First-principles data

Mn3Rh4Sb in I4/mmm by r2SCAN => maximum local magnetic moment 3.97 μB, spontaneous magnetization 1.40 T, magnitude of the spin polarization at the Fermi level 71 %, min(E_non-FM) − EFM 24.7 meV per magnetic atom
LiCd2Te2F13 in P1 by DD-r²SCANH with spin-orbit coupling => smallest vertical gap relative to the band gap Eg, both from DD-r2SCANH 0.20 eV
CsCuAu2S2 in Cmcm by HSE06 => calculated minimum direct band gap 3.03 eV
beryllium chromate (BeCrO4) in I-4 by r2SCAN => total magnetic moment per atom 0.00 Bohr magnetons per atom
Li2BeAlH6 in P-3 by r2SCAN => calculated E_gap 1.65 eV
FeBe3 in Pm-3m by PBE => ρ 4.03 g/cm^3, energy relative to the most stable decomposition products 3 meV per atom, atomization energy per atom 4.23 eV atom⁻¹, density of states at the Fermi level 0.28 per eV per atom
Ba3Ca3InBi2 in P-62m, pH: 7 by a Pourbaix diagram (r²SCAN+rVV10, with tabulated energies of ions and oxides) => aqueous decomposition free energy ΔG_pbx at 0 V and pH 7 2.74 eV atom⁻¹, dissolved plus gaseous atom fraction on an O- and H-free basis (pH = 7, E = 0 V) 67 %, Pilling–Bedworth ratio for the O-containing solids formed at pH 7 and 0 V 0.2
LaPdBi in F-43m by HSE06 => E_form -1.22 eV atom⁻¹
Li2BeCl4 in Pnma by r²SCAN0 => calculated E_gap 9.05 eV
CrRhTe in F-43m by PBEsol => maximum local magnetic moment 3.00 μB, spontaneous magnetization 0.63 T, magnitude of the spin polarization at the Fermi level 91 %, min(E_non-FM) − EFM 88 meV per magnetic atom
Tl2HgTiTe4 in I-42m by r²SCAN+rVV10 => B0 28 GPa
CdNi2O3 in P-3m1, start: HSE06 by DFT (HSE06) => HSE06 starting-point band gap for G0W0 2.48 eV